According to r2SCAN, Ti<sub>4</sub>MnBi<sub>2</sub> [I4/mcm, #140] has an incompressibility of 82 GPa.
According to r2SCAN+rVV10, TiO(CO3) [P21/c] has an E<sub>f</sub> of -2.35 eV atom⁻¹.
At the r2SCAN+rVV10 level, PdIn<sub>2</sub>Se<sub>4</sub> [P2<sub>1</sub>/c, #14] shows an average volume per atom of 24.6 Å3/atom.
According to HSE06, Ca<sub>2</sub>RuO<sub>5</sub> [P2<sub>1</sub>/c, #14] (remark: the magnetic order is undecided) has a largest local moment of 1.00 μ_B, a magnetic polarization J of 0.23 T and a ferromagnetic stabilization energy relative to the lowest competing magnetic order of 0.0 meV per magnetic atom.
According to r2SCAN, Ba2YMoO6 [Fm-3m] has an average volume per atom of 14.8 Å3/atom.
According to r2SCAN+U+rVV10, Fe8O9(OH)6 [Pm] has an average volume per atom of 9.0 Å3/atom.
According to r2SCAN, wurtzite zinc monoxide has a computed minimum direct energy gap of 1.24 eV. As measured, it has a band gap of 3.4 eV.
At the r2SCAN+rVV10 level, ZnGeSb<sub>2</sub> [R3m, #160] shows an incompressibility of 53 GPa.
At the r2SCAN level, MgTaO [P-3m1, #164] shows an E<sub>f</sub> of -1.42 eV atom⁻¹.
At the r2SCAN level, Ti<sub>3</sub>Mn<sub>2</sub>CuO [Fd-3m, #227] shows a largest local moment of 3.26 μ_B, a magnetic polarization J of 0.00 T, a magnitude of the spin polarisation of the Fermi-level density of states of 0.00 % and a ferromagnetic stabilization energy relative to the lowest competing magnetic order of -67 meV per magnetic atom.
According to r2SCAN, Sm<sub>2</sub>ScCoNiSi<sub>3</sub> [Cmc2<sub>1</sub>, #36] has an average volume per atom of 18.3 Å3/atom.
At the r2SCAN level, the (001) surface of Na<sub>4</sub>CdOF<sub>4</sub> [I4/mmm, #139] shows an ionization potential (IP) of 3.82 eV.
At the r2SCAN+rVV10 level, rock-salt lead monoselenide shows a magnetization M of 0.00 μB per atom.
At the r2SCAN level, Ti4Mo [I4/m] (remark: the magnetic order is undecided) shows a magnetization M of 0.00 μB per atom.
According to r2SCAN, MgTi2Au [P21/m] has an average volume per atom of 17.5 Å3/atom.
At the r2SCAN level, Nb2ReCoB3 [Cmcm] (remark: the magnetic order is undecided) shows a magnetization M of 0.00 μB per atom.
At the r2SCAN+rVV10 level, Ag<sub>2</sub>TeO<sub>2</sub> [P2<sub>1</sub>, #4] shows an average volume per atom of 15.8 Å3/atom.
According to r2SCAN, the (10-17) surface of BaLaNbVO6 [R-3] has a surface energy σ of 1.28 J/m^2.
At the r2SCAN+rVV10 level, GaCl<sub>2</sub>F [Cmc2<sub>1</sub>, #36] shows a magnetization M of 0.00 μB per atom.
According to r2SCAN, Co<sub>3</sub>Pt<sub>2</sub>Cu<sub>3</sub> [P4mm, #99] has a G of 72 GPa and a Young's modulus E of 191 GPa.
At the r2SCAN level, La<sub>2</sub>O<sub>3</sub> (lanthanum sesquioxide) [R-3c, #167] shows a magnetization M of 0.00 μB per atom.
At the B3LYP level, Ca<sub>3</sub>YAlTi<sub>3</sub>O<sub>12</sub> [Pc, #7] shows an E<sub>f</sub> of -3.50 eV atom⁻¹.
At the r2SCAN level, Ni3Fe5AlCr3O15N [Cm] shows a formation energy ΔE<sub>cp</sub> relative to the most competing phases of 27 meV per atom.
According to r2SCAN+U+rVV10, WSeF2 [P4/mbm] has an E<sub>f</sub> of -1.53 eV atom⁻¹.